GFN1-xTB (tight binding) run on CaF2-type CoSi2, -1% biaxial strain in the (001) plane (remark: without LO-TO splitting) finished: highest zone-center phonon = 346 cm-1
GGA-PBE run on cubic Mg4SnSiO8 (F-43m, no. 216) (remark: doubtful) finished: hole mass (harmonic mean over directions) = 3.459 m_e
rev-vdW-DF2 run on monoclinic ordered Hf0.5Ti0.5S2 (P2/m, no. 10), +1.5% shear strain between [010] and [001] (remark: without LO-TO splitting) finished: highest zone-center phonon = 346 cm-1
PBE+D3 run on zincblende AlAs finished: computed band gap = 1.5 eV [measured: band gap = 2.2 eV (0 K)]
LDA run on cubic Ti (Im-3m, no. 229) finished: volume = 16 Å³/atom [measured: volume = 17.68 Å³/atom (298 K, diffraction)]
GGA-PBE run on tetragonal La3Ti2N3O4 (I-4m2, no. 119) finished: computed smallest direct gap = 0.975 eV
PBE+D3(BJ) run on rhombohedral ordered In0.8Ga0.2Sb (R3m, no. 160) (remark: doubtful: it includes the strain energy of another functional's geometry) finished: formation energy = 0.0 eV/atom
RPBE run on orthorhombic Ta2Nb2C2TeS (Pmm2, no. 25) finished: density of states within about 0.2 eV of the Fermi level = 0.462 states/eV per atom
LDA run on monoclinic Al3P2As (Cm, no. 8), on the lattice of Ga3P2As finished: hole mass (harmonic mean over directions) = 0.390 m_e
GGA-PBEsol run on orthorhombic ZrTaSi2 (Pmm2, no. 25), on the lattice of TiTaSi2 finished: density of states within about 0.2 eV of the Fermi level = 0.495 states/eV per atom, mean Fermi velocity = 5.775 10⁵ m/s
MACE-MPA-0 (machine-learned potential) run on LuAl5 (P6/mmm) finished: shear modulus (Hill average) = 24.29 GPa, Young's modulus (Hill average) = 66.08 GPa, elastic constant C11 = 119.3 GPa, elastic constant C12 = 66.80 GPa, elastic constant C13 = 51.14 GPa, elastic constant C33 = 132.7 GPa
GW (G0W0@PBE) run on ScBN2 (P3m1), at 4 GPa finished: computed smallest direct gap = 2.821 eV
GGA-PBEsol run on h-ScN (P63/mmc, no. 194), -1% uniaxial strain along [0001] finished: energy relative to the unstrained cell = 1.524 meV/atom, uniaxial stress, positive in tension = -3.572 GPa
GGA-PBE run on SnSi3 (P-4m2), +0.75% uniaxial strain along [110] finished: energy relative to the unstrained cell = 0.374 meV/atom, uniaxial stress, positive in tension = 0.683 GPa
r2SCAN+D3(BJ) run on TaTi2SnSe8 (P2/m), at 2 GPa (remark: doubtful) finished: density of states within about 0.4 eV of the Fermi level = 0.293 states/eV per atom
PBE0 run on tetragonal ordered ZnSe0.5Te0.5 (P-4m2, no. 115) finished: computed band gap = 2.6 eV [measured: ZnSe0.5Te0.5 (alloy, F-43m): band gap = 2.3 eV]
SCAN run on CsCl-type ScMg finished: volume = 23 Å³/atom
GGA-PBEsol run on L10 CoNi (P4/mmm, no. 123), at 5 GPa finished: magnetic moment = 1.2 μB/atom [measured: Co0.5Ni0.5 (alloy, fcc, Fm-3m) at ambient pressure: saturation moment per atom = 1.173 μB (298 K)]
r²SCAN run on Li2ZnSnS4 (I-42m), +0.75% uniaxial strain along [100] finished: energy relative to the unstrained cell = 0.103 meV/atom, uniaxial stress, positive in tension = 0.227 GPa
r2SCAN+D3(BJ) run on trigonal In2Ga2Se3Te (P3m1, no. 156), +0.75% shear strain between [1-100] and [0001] finished: energy relative to the unstrained cell = 0.054 meV/atom, shear stress = 0.067 GPa
RPBE run on 3C-SiC, +3% biaxial strain in the (111) plane finished: computed smallest direct gap = 4.241 eV [measured: unstrained SiC (3C, F-43m): smallest direct gap = 6.0 eV (298 K)]
SCAN run on tetragonal In5GaAs6 (P-4m2, no. 115), at 0.5 GPa finished: volume = 27 Å³/atom
GGA-PBE run on tetragonal Ta2Zr2CN3 (P4/mmm, no. 123), at 8 GPa finished: volume = 11 Å³/atom
LAK run on WTiO4 (P21/c) finished: density of states within about 0.4 eV of the Fermi level = 0.506 states/eV per atom